compound & symmetry & case & theory & remark & result & measured \\
\hline
Ti7NiSi8 & Pm, No. 6 & -2.25% biaxial strain in the (001) plane, other dimensions held & PBEsol & - & average nearest-neighbour interatomic distance 2.411 angstrom; d_min(Ni–first shell) 2.261 angstrom; maximum distance from Ni to its first-shell neighbors 2.444 angstrom & - \\
gallium(III) phosphate (GaPO4) & I-4, No. 82 & +3.6% uniaxial strain along [110] & HSE06@PBE & - & calculated electronic band gap 6.77 eV & unstrained GaPO4 (P3121): band gap = 7.1 eV \\
Ti3WAl8 & Amm2, No. 38 & - & r2SCAN & - & mean density of states in a window of roughly ±0.4 eV centred on EF 0.474 states/eV per atom & - \\
Ga4As3P & P-43m & - & SevenNet-0 (machine-learned potential) & - & Voigt–Reuss–Hill shear modulus 28.91 GPa; E_Hill 75.37 GPa; stiffness matrix element C11 94.03 GPa; stiffness matrix element C12 48.91 GPa; stiffness matrix element C44 34.12 GPa; Poisson's ratio (Hill) 0.304 & - \\
GeZrO4 & P-4m2, No. 115 & - & MACE-MPA-0 (machine-learned potential) & - & min. optical phonon freq. at Γ (imag. as negative) -69.02 cm⁻¹ & - \\
aluminium nitride (AlN) & - & - & GW (G0W0@PBEsol) & - & calculated Eg (direct) 5.607 eV & band gap = 6.28 eV (hexagonal, 0 K) \\
WSnS2Te2 & Imm2, No. 44 & - & PBEsol & - & enthalpy of formation -0.27 eV per atom & - \\
Sr3ZrHfTiO9 & Amm2, No. 38 & - & PET-OMAD-S (machine-learned potential) & - & volume per atom 13.2 A^3/atom & - \\
EuIn2As2 & P63/mmc, No. 194 & - & PBEsol & - & volume per atom 26.9 A^3/atom & volume = 27.42 Å³/atom (90 K, diffraction) \\
Hg3S2Se & I-4m2, No. 119 & - & HSE06+D3(BJ) & - & calculated Eg (direct) 0.205 eV & - \\
Na2Bi2Se3S & Imm2 & - & LDA & - & directionally averaged hole effective mass (harmonic mean) 0.117 m_0 & - \\
cubic silver metaniobate & - & - & PBEsol & - & calculated Eg (direct) 1.560 eV & AgNbO3 (Pbcm): band gap = 2.8 eV (polycrystal, UV-vis absorption) \\
CuAu-ordered Ga0.5Al0.5N & - & +4.5% shear strain between [110] and [001] & PBEsol & - & min. optical phonon freq. at Γ (imag. as negative) 250.9 cm⁻¹; average high-frequency dielectric constant 5.210 & Ga0.5Al0.5N (alloy, P63mc): electronic permittivity = 4.4 (film, in the basal plane, infrared ellipsometry) \\
Sb3AsSe3 & R3m, No. 160 & +2.4% uniaxial strain along [1-100], other dimensions held & PBE+D3 & doubtful & directionally averaged hole effective mass (harmonic mean) 0.766 m_0 & - \\
hexagonal diamond Si & P63/mmc & - & PBEsol & - & K0 94 GPa & Si (Fd-3m): bulk modulus = 97.83 GPa (single crystal, from elastic constants) \\
Zn4SeTe3 & Pmm2 & - & Stillinger-Weber (force field) & - & min. optical phonon freq. at Γ (imag. as negative) 62.89 cm⁻¹ & - \\
ordered Ta0.25Nb0.75WMo & Cm, No. 8 & -1.5% uniaxial strain along [100] & r2SCAN & doubtful: the k-mesh, or the interpolation on it, may be too coarse & mean density of states in a window of roughly ±0.4 eV centred on EF 0.525 states/eV per atom & - \\
ordered Sr0.5Ca0.5TiO3 & P4mm, No. 99 & +1.2% biaxial strain in the (001) plane & r2SCAN & doubtful & volume per atom 11.9 A^3/atom & - \\
ordered AlP0.25As0.5Sb0.25 & P3m1, No. 156 & - & PET-MAD-S 1.6 (machine-learned potential) & - & volume per atom 23.9 A^3/atom & - \\
RuCuAl & F-43m, No. 216 & - & PBE & - & crystal density 6.541 g/cc; average nearest-neighbour interatomic distance 2.509 angstrom; lattice parameter a 5.795 angstrom; mean bond length between the Ru site and its 8 nearest neighbours 2.509 angstrom & - \\
Cd3AlGaSnO8 & Cm, No. 8 & - & SCAN & - & CBM effective mass 0.21 m_0 & - \\
ordered Mg0.25Hg0.75O & Amm2, No. 38 & - & PBEsol & - & crystal density 8.624 g/cc; average nearest-neighbour interatomic distance 2.100 angstrom; lattice parameter a 3.529 angstrom; cell parameter along the b axis 8.982 angstrom; unit-cell parameter c 8.384 angstrom; mean bond length between the Hg site and its 4 nearest neighbours 2.255 angstrom & - \\
Ta6CN2 & P-31c, No. 163 & - & PET-OMat-S (machine-learned potential) & - & volume per atom 13.6 A^3/atom & - \\
ZrWTe4 & Pc & - & PW91 & - & mean density of states in a window of roughly ±0.4 eV centred on EF 0.600 states/eV per atom & - \\
FePtPd2 & Fm-3m, No. 225 & at 4 GPa & EAM (force field) & - & volume per atom 13.4 A^3/atom & - \\
In3Ag5O4 & C2/m, No. 12 & - & SevenNet-0 (machine-learned potential) & - & K0 46 GPa & - \\
HfNbN2 & P4/mmm & - & PBE & - & volume per atom 11.3 A^3/atom & - \\
WZr4C5 & R-3m, No. 166 & - & PBEsol & - & enthalpy of formation -0.75 eV per atom & - \\
ordered Mg0.875Zn0.125O & P2/m, No. 10 & +1.5% biaxial strain in the (010) plane & PBE & - & maximum distance from O to its first-shell neighbors 2.191 angstrom; lattice strain perpendicular to the (010) planes -0.644 % & - \\
lead metaantimonate (PbSb2O6) & P-31m, No. 162 & - & r2SCAN & without LO-TO splitting & ω_max(Γ) 659 cm⁻¹ & - \\
ordered W0.5Mo0.5TaS4 & P3m1, No. 156 & -0.5% biaxial strain in the (0001) plane & PBE+D3(BJ) & - & strain-induced change in total energy 0.918 meV/atom; mean in-plane normal stress in the tension-positive convention -1.414 GPa & - \\
Pb3GeO4 & Cm, No. 8 & at 3 GPa & GLLB-SC & - & calculated Eg (direct) 2.698 eV & - \\